DFT results

rh-indium oxide
functional: DFT (PBEsol)
remark: without LO-TO splitting
top zone-centre optical mode: 589 cm-1
measured: highest zone-centre phonon = 590.3 cm⁻¹ (powder, room-temperature Raman scattering)

As2Li3Mo2O14Sc in P-1
functional: MACE-MPA-0 (machine-learned potential)
incompressibility: 67 GPa